Ba₂SnTiO₆ [P4/mmm], biaxial ε∥ = -3%, (001) plane by rigid-ion Morse (force field) -> volume 13 Å³/atom
wurtzite CuCl by AM05 -> volume 19 Å³/atom [experimental value: volume 21.25 Å³/atom (diffraction)]
Fe₃AlO₆ [R3], -0.8% uniaxial strain parallel to [0001] by SevenNet-l3i5 (machine-learned potential) -> volume 10 Å³/atom
BeZn₂S₂Se [P3m1] by GGA-PBE -> volume 19 Å³/atom
GaSb [P-6m2] by MACE-MPA-0 (machine-learned potential) -> volume 24 Å³/atom
PtCu₄Al₂ [R3m], +1.6% uniaxial strain parallel to [0001] by GGA-PBEsol -> volume 13 Å³/atom
HgZn₂Sn [F4̄3m] by GGA-PBE -> volume 22 Å³/atom
cubic ZrO₂ [Fm3̄m] by LDA -> volume 11 Å³/atom [experimental value: volume 10.99 Å³/atom (diffraction)]
MoSi2-type TaNi₂, external pressure of 9 GPa by GGA-PBEsol -> volume 12 Å³/atom [experimental value: TaNi2 (I4/mmm) at ambient pressure: volume 13.23 Å³/atom (diffraction)]
HfZrTi₂O₈ [I4̄], biaxial ε∥ = -2.4%, (001) plane by MACE-MPA-0 (machine-learned potential) -> volume 11 Å³/atom
Hf₃ZrN₄ [P2/m] by PET-OMAD-S (machine-learned potential) -> volume 11 Å³/atom
PbSn₃O₄ [Cm], external pressure of 0.5 GPa by LDA -> volume 17 Å³/atom
Mg₄As₂O₉ [P3̄c1], P3̄c1 chemical order, 67% hetero-pairs by GGA-PBE -> volume 10 Å³/atom
VFeNiB [I4̄] by GGA-PBE -> volume 10 Å³/atom
Sn₃PbTe₄ [Pm3̄m] by rSCAN -> volume 33 Å³/atom
NbTi₃C₄ [R3̄m], biaxial ε∥ = +1%, (0001) plane by LDA -> volume 10 Å³/atom